{"formula": "Ca2SnO4 (calcium orthostannate)", "sg": "I4/mmm", "xc": "rigid-ion Morse (force field)", "mean atomic volume [Å^3/atom]": 13.7, "experimental value": "Ca2SnO4 (Pbam): volume 13.02 Å³/atom (diffraction)"}
{"formula": "Sc4AsS4", "sg": "C2/m", "xc": "TPSS", "density of electronic states g(E) within roughly 0.2 eV on either side of the Fermi level [states/eV per atom]": 0.259}
{"formula": "C14 TiCr2", "sg": "P6_3/mmc", "case": "under biaxial strain of -1% in the (0001) plane", "xc": "DFT-r2SCAN", "perpendicular strain ε⊥ along the (0001) normal [%]": 1.044}
{"formula": "HfIrSb", "sg": "P-42m", "xc": "optPBE-vdW", "ΔHf [eV per atom]": -0.64}
{"formula": "BaSbO3", "sg": "C2/m", "xc": "DFT-HSE06", "theoretical minimum direct energy gap [eV]": 2.769, "experimental value": "BaSbO3 (breathing-distorted cubic perovskite, Fm-3m): smallest direct gap 2.54 eV (powder, 300 K, diffuse reflectance spectroscopy)"}
{"formula": "Bi2Sb2Te3", "sg": "R-3m", "xc": "rVV10", "mean atomic volume [Å^3/atom]": 35.0}
{"formula": "CsScMnI6", "sg": "P312", "xc": "DFT-r2SCAN", "mean atomic volume [Å^3/atom]": 47.4}
{"formula": "Sr4Ni3As", "sg": "Pmm2", "case": "constrained to the Sr4Ni3P lattice", "xc": "HISS+SOC", "theoretical Eg [eV]": 0.00}